DFT results

MgAg2SnSSe3 (Cm) was studied in HSE06, where its computed minimum direct energy gap equals 1.159 eV. SnPbMg2SeTe3 (Pm) was studied in r2SCAN+rVV10, where its computed minimum direct energy gap equals 1.308 eV. Within GW (G₀W₀@PBE), KSrCO3F (P-6m2) is found to have a computed minimum direct energy gap of 6.758 eV. When KSrCO3F (P-6m2) is measured, the optical gap is 6.36 eV (single crystal, UV transmission cut-off wavelength). Within RS-DDH+SOC, CaHfGeO5 (C2/c) ((001) biaxial strain, ε = +2%) is found to have a computed minimum direct energy gap of 6.451 eV. PdTl2F6 (Fm-3m) was studied in DD-RSH-CAM, where its computed minimum direct energy gap equals 4.787 eV. 2H-YCuO2 (P63/mmc) was studied in DD-r2SCANH+SOC, where its computed minimum direct energy gap equals 4.658 eV. NaAg2BiBr3Cl3 (P1) was studied in HSE06, where its computed minimum direct energy gap equals 3.727 eV. LiSiNO (Pmmn) (using the LiTiNO cell parameters) was studied in SCAN+rVV10, where its computed minimum direct energy gap equals 3.485 eV. Within r2SCAN+rVV10, Cu2SiS3 (Imm2) (-2.25% (010) biaxial strain, out-of-plane dimension fixed) is found to have a computed minimum direct energy gap of 0.583 eV. In the lab, unstrained Cu2SiS3 (Cc) shows a band gap of 2.56 eV (powder). Cu2ZnSiS2Se2 (Fmm2) was studied in DD-r2SCANH, where its computed minimum direct energy gap equals 2.116 eV. Sc2AlN3 (P-3m1) ((0001) biaxial strain, ε = -1%) was studied in evGW0@PBEsol, where its computed minimum direct energy gap equals 3.064 eV. Within HSE06+D3, InGaS3 (Cmc21) ((010) biaxial strain, ε = -1.5%) (remark: doubtful: the cell isn't fully relaxed) is found to have a computed minimum direct energy gap of 3.222 eV, a strain energy Es of 4.560 meV/atom and a mean in-plane stress (negative in compression) of -3.861 GPa. In the lab, unstrained InGaS3 (P61) shows a band gap of 2.73 eV (imaging spectroscopic ellipsometry). SnPtS2Se2 (P-3m1) ((0001) biaxial strain, ε = +1%) was studied in vdW-DF-cx (remark: doubtful: the gap is so narrow that the bands may be crossed or inverted), where its computed minimum direct energy gap equals 1.017 eV. Within LDA, Ba3Sr2SnS6 (C2) is found to have a computed minimum direct energy gap of 2.081 eV. AgTeO (P1) ((001) biaxial strain, ε = -3%) was studied in r²SCAN, where its computed minimum direct energy gap equals 1.604 eV. Within HSE06, In2GeTe (I-42d) (+1.6% biaxial strain in the (001) plane) is found to have a computed minimum direct energy gap of 0.324 eV.